Calculated properties

half-Heusler ScNiBi; the relaxation of a second structure type (r2SCAN); Eg (DFT, PbFCl-type) 0.00 eV
LaCoO3 (C2/c); hybrid DFT (HSE06); HSE06 Young's modulus 171 GPa; modulus of rigidity from HSE06 64 GPa; bulk modulus K at the HSE06 level 185 GPa; specific modulus 23.7 GPa cm³/g; vs experimental value: LaCoO3 (R-3c): Young's modulus = 83 GPa (ceramic), bulk modulus = 122 GPa (295 K, lattice parameters under high pressure)
Tc3Os (P63/mmc, #194); DFT (r2SCAN); net spin moment 0.00 μB per atom
Li2CaI4 (C2/m, #12); DFT (r2SCAN); shear modulus 6 GPa; E 16 GPa
Ti3SnO8 (P2); the RPA on formation and cohesion (on r2SCAN's orbitals); cohesive energy E_coh from ACFDT-RPA 5.93 eV/atom
zinc-blende ZnS (F-43m, #216); DFT (r2SCAN); ρ_calc 4.13 g/cc; energy above the convex hull of competing phases -599 meV per atom; E_coh 3.19 eV/atom; vs experimental value: density = 4.09 g/cm³ (β, 300 K), cohesive energy = 3.17 eV per atom (sphalerite)
SrNiH6 (R-3m, #166); DFT (r2SCAN); net spin moment 0.00 μB per atom
CsMgBr3 (P63/mmc); hybrid DFT (HSE06); calculated band gap 5.47 eV